Calculated properties

Formula	Space group	System	experiment	Theory	Remark	Result
tetragonal MgRhZn	I4mm	-	-	SCAN+rVV10	-	density of states N(E) averaged over approximately EF ± 0.2 eV 0.238 states/eV per atom; mean Fermi speed 8.038 10⁵ m/s
orthorhombic TiMo2	Cmmm	-	-	LAK	-	density of states N(E) averaged over approximately EF ± 0.2 eV 1.095 states/eV per atom
monoclinic As2Se3 (arsenic triselenide)	C2/m	ε_[010] = -0.5%, uniaxial	-	rVV10	-	energy difference ΔE with respect to the unstrained lattice 0.153 meV atom⁻¹; uniaxial normal stress (compression negative) -0.394 GPa
rhombohedral Pd5Pb	R32	-	-	PBEsol	-	density of states N(E) averaged over approximately EF ± 0.2 eV 0.710 states/eV per atom; Voigt–Reuss–Hill shear modulus 45.14 GPa; Hill-averaged Young's modulus 124.6 GPa; elastic constant C11 245.8 GPa; elastic constant C12 154.9 GPa; elastic constant C13 124.6 GPa
rhombohedral BiGaO3	R-3	-	-	HSE06+D3(BJ)	-	volume 14 Å3/atom
Mg2YPt2	I4/mmm	-	-	LDA	-	ΔHf -0.8 eV/atom
monoclinic ordered Sr2ZnSb0.5As0.5Bi	Cm	-	-	r2SCAN	without LO-TO splitting	maximum zone-center phonon frequency (no LO-TO splitting) 219 1/cm
hexagonal KBeP	P-6m2	-	-	PET-MAD-S 1.6+D3(BJ) (machine-learned potential)	without LO-TO splitting	maximum zone-center phonon frequency (no LO-TO splitting) 612 1/cm
tetragonal Al2PtPd	P4/mmm	-	-	HSE12s	without LO-TO splitting	maximum zone-center phonon frequency (no LO-TO splitting) 336 1/cm
tetragonal ordered In0.8Al0.2Sb	I-4m2	-	-	r2SCAN	-	bulk elastic modulus 46 GPa
orthorhombic W2Mo2Ir3Pt	Cmm2	-	-	OFR2	-	density of states N(E) averaged over approximately EF ± 0.2 eV 0.530 states/eV per atom
monoclinic Ta3VC2	Pm	-	-	PBEsol	-	lowest ω_opt(Γ) (< 0 if imaginary) 133.0 1/cm; electron-phonon coupling constant λ 0.198; electronic mean free path ℓ at room temperature 12.29 nm
K2NiF4-type strontium orthotitanate	-	+1.5% biaxial (110) strain at constant perpendicular cell length	unstrained Sr2TiO4 (I4/mmm): highest zone-centre phonon = 578 cm⁻¹ (powder, Raman)	rigid-ion Morse (force field)	without LO-TO splitting	maximum zone-center phonon frequency (no LO-TO splitting) 676 1/cm
tetragonal NbCoIrSi2	I-4m2	-	-	LDA	-	density of states N(E) averaged over approximately EF ± 0.2 eV 0.458 states/eV per atom
hexagonal TiHfCAs	P63mc	keeping the TiNbCAs lattice	-	PBEsol	-	resistivity ρ at 300 K 39 micro-ohm cm
rhombohedral H4PbNCl3	R3	-	-	evGW0@r²SCAN	-	calculated energy gap 4.8 eV